- monoclinic CsHBrI (No. 6): SCAN theoretical band gap 4.5 eV
- orthorhombic aluminum tetraoxycarbide (No. 36), uniaxial strain ε = +2% along [010]: PBEsol+D3(BJ) theoretical band gap 3.8 eV
- rhombohedral ordered Mg0.75Zn0.25S0.25Te0.75 (No. 160): evGW0@r²SCAN theoretical band gap 3.1 eV
- tetragonal KAlSe2 (No. 140): mTASK theoretical band gap 5.2 eV
- silicon-III, external pressure of 1.5 GPa: HSE06 hybrid DFT theoretical band gap 0.0 eV; vs measured: Si (BC8, Ia-3) at ambient pressure: band gap 0.03 eV (direct)
- monoclinic ordered Na0.5Li0.5AuF4 (No. 12), +3.6% (001) biaxial strain, out-of-plane dimension fixed: DFT (PBEsol) theoretical band gap 2.2 eV
- SnGe2 (P-3m1), +1% biaxial strain in the (0001) plane: DFT (PBEsol) theoretical band gap 0.0 eV
- tetragonal KTaN2 (No. 122): PBE0-1/3 theoretical band gap 5.0 eV; vs measured: KTaN2 (Pbca): band gap 2.5 eV (powder, diffuse reflectance)
- tetragonal BaRuRhP2 (No. 119): HSE03 theoretical band gap 0.0 eV
- cubic perovskite strontium metasilicate: HSE06 hybrid DFT theoretical band gap 4.8 eV
- CaInLiS3 (C2/m): HSE06 hybrid DFT theoretical band gap 2.5 eV
- zinc oxide, (10-10) biaxial strain, ε = +1.2%: DD-r²SCANH theoretical band gap 3.2 eV; vs measured: unstrained ZnO (P63mc): band gap 3.37 eV (powder, 10 K, photoluminescence)